DFT results

Task: estimate the PBEsol result for Pt₂FeNi₂Si₂ (No. 12) (spins up-up-down) (remark: doubtful).
Answer: relative energy ΔE (FM start = 0) 17.69 meV per Fe atom

Task: estimate the LDA result for Li₂MoTe₄ (No. 121) (remark: doubtful: the gap is so narrow that the bands may be crossed or inverted).
Answer: calculated minimum vertical band gap 0.582 eV

Task: estimate the PBEsol result for HfMoN₂ (No. 187) (-0.75% biaxial strain in the (10-10) plane).
Answer: atomic volume 10.7 Å3/atom

Task: estimate the HSE06+D3 result for C₂H₄FNS (No. 2).
Answer: calculated minimum vertical band gap 4.225 eV

Task: estimate the PBEsol result for Sc5Ga3N8 (C222).
Answer: threshold energy for strong absorption (10 per micrometer) 2.301 eV, power reflection coefficient at 589 nm 34.40 %, optical constant n at 589 nm 3.823, imaginary refractive index (589 nm) 0.224, optical constant n at 193 nm 2.583 and imaginary refractive index (193 nm) 1.966

Q: What does MS2 give for Cd6S2SeTe3 (Cm) (+2% biaxial strain in the (001) plane)?
A: The hole effective mass (harmonic mean over directions) is 0.225 mₑ, the strain energy Es is 3.517 meV atom⁻¹ and the ⟨σ∥⟩ (tension positive) is 1.018 GPa.

Task: estimate the LDA result for Ga₂TeSe (No. 164) (P-3m1 order with 0% unlike pairs).
Answer: atomic volume 26.1 Å3/atom

Q: What does MS-B86bl give for Gd₂AgZn (No. 123) (+2% biaxial strain in the (001) plane)?
A: The average DOS within approximately ±0.2 eV of the Fermi level is 0.754 states/eV per atom, the average Fermi velocity is 3.579 10⁵ m/s, the spin polarization around the Fermi energy is 21.02 % and the maximum local spin moment is 7.008 μB.

Q: What does r²SCAN+D3(BJ) give for CO₂ (No. 167) (at 4 GPa)?
A: The calculated minimum vertical band gap is 7.738 eV.

Q: What does r²SCAN give for Li2MnSnS4 (Pc)?
A: The crystal density is 2.972 g/cm³, the mean nearest-neighbour distance is 2.411 angstrom, the a is 6.439 angstrom, the b is 6.848 angstrom, the cell parameter along the c axis is 10.26 angstrom and the lattice parameter β (conventional cell) is 128.7 deg.
In the lab, it shows a density of 2.981 g/cm³ (β, monoclinic, calculated from X-ray cell).

Q: What does r²SCAN give for Mo₃Al₄ (No. 139) (on the lattice of Fe3Al4)?
A: The C33 is 448.5 GPa, the C44 is 174.1 GPa and the isotropic Poisson ratio (VRH) is 0.340.

Task: estimate the r²SCAN+D3(BJ) result for C6H6BrN (P21/m) (at 3 GPa).
Answer: first-shell N bond distance (max.) 1.334 angstrom and dilatation ΔV/V -15.04 %

Task: estimate the WC result for TaNb₅C₆ (No. 155).
Answer: average DOS within approximately ±0.4 eV of the Fermi level 0.432 states/eV per atom

Task: estimate the PBEsol result for Co₉ZnGa₂ (No. 123) (at 4 GPa).
Answer: a 3.514 angstrom, cell parameter along the c axis 10.52 angstrom, crystal density 9.398 g/cm³, mean nearest-neighbour distance 2.478 angstrom, shortest Zn nearest-neighbour distance 2.475 angstrom and first-shell Zn bond distance (max.) 2.484 angstrom

Q: What does HSE06 give for Fe₃GaN (No. 63) (+1% biaxial strain in the (001) plane) (remark: doubtful)?
A: The atomic volume is 12.4 Å3/atom.

Q: What does r²SCAN give for Hg₂Zn₃S₂Te₃ (No. 160) (+1.5% uniaxial strain along [1-100])?
A: The strain energy Es is 0.842 meV atom⁻¹ and the σ (uniaxial, tension positive) is 0.733 GPa.

Task: estimate the r²SCAN result for InBSbAs (Pmm2).
Answer: atomic volume 23.1 Å3/atom

Task: estimate the PBEsol result for Ba₂CuFeO₃S (No. 129) (on the lattice of Sr2CuFeO3S).
Answer: average DOS within approximately ±0.4 eV of the Fermi level 0.356 states/eV per atom, spin polarization around the Fermi energy -66.30 % and maximum local spin moment 3.343 μB

Q: What does MACE-MPA-0 (machine-learned potential) give for Mn2InAl (P4/mmm)?
A: The C44 is 86.09 GPa, the isotropic Poisson ratio (VRH) is 0.288, the longitudinal wave velocity of the polycrystalline aggregate is 5.152 km/s, the isotropic aggregate VS is 2.809 km/s and the Debye temperature ΘD from the average sound velocity is 376.1 K.

Task: estimate the LDA result for Al2Se3S2 (Cm).
Answer: formation energy -0.72 eV per atom

Task: estimate the OFR2 result for Fr₂PdF₅ (No. 123) (remark: doubtful: it includes the strain energy of another functional's geometry).
Answer: formation energy -2.14 eV per atom

Q: What does TASK give for 1T''-NbTe₂?
A: The average DOS within approximately ±0.2 eV of the Fermi level is 0.389 states/eV per atom.

Q: What does r²SCAN give for Mo₄Mn₅CrFe₂ (No. 12)?
A: The atomic volume is 12.1 Å3/atom.

Q: What does r²SCAN give for K₂PbAs₂ (No. 72)?
A: The K0 is 19 GPa.

Task: estimate the MACE-MPA-0 (machine-learned potential) result for PbSi₅ (No. 42).
Answer: G_VRH 15.33 GPa, E_VRH 42.03 GPa, isotropic Poisson ratio (VRH) 0.371, longitudinal wave velocity of the polycrystalline aggregate 4.401 km/s, isotropic aggregate VS 1.996 km/s and Debye temperature ΘD from the average sound velocity 229.1 K

Task: estimate the HSE06 result for SrCaPd2CuGe3 (P1) (+2% uniaxial strain along [001]).
Answer: calculated band gap 0.00 eV

Task: estimate the PBEsol result for NbCo (No. 62).
Answer: average DOS within approximately ±0.4 eV of the Fermi level 1.063 states/eV per atom and ΔE (vs. Pmma phase) -7.15 meV atom⁻¹

Task: estimate the r²SCAN result for AlGa (R-3m).
Answer: atomic volume 16.6 Å3/atom

Q: What does MACE-MPA-0 (machine-learned potential) give for rock-salt HgTe (No. 225) (at 2 GPa)?
A: The atomic volume is 28.3 Å3/atom.
In experiments on HgTe (F-43m) at ambient pressure, the volume is 33.70 Å³/atom (diffraction).

Task: estimate the r²SCAN result for ScSbS (No. 129) (on the lattice of ScAsS) (remark: doubtful: the k-mesh, or the interpolation on it, may be too coarse).
Answer: average DOS within approximately ±0.2 eV of the Fermi level 0.076 states/eV per atom

Q: What does HSE06 give for rock-salt YN (-1.5% biaxial strain in the (111) plane)?
A: The a is 4.844 angstrom, the crystal density is 6.015 g/cm³, the mean nearest-neighbour distance is 2.422 angstrom, the shortest Y nearest-neighbour distance is 2.422 angstrom, the first-shell Y bond distance (max.) is 2.422 angstrom and the out-of-plane strain normal to (111) is 0.695 %.
When unstrained YN (Fm-3m) is measured, a = 4.894 Å (powder) and the density is 5.89 g/cm³ (X-ray density).

Q: What does PBEsol give for PbSi₃C₂Ge₂ (No. 8) (at 1.5 GPa)?
A: The atomic volume is 17.4 Å3/atom.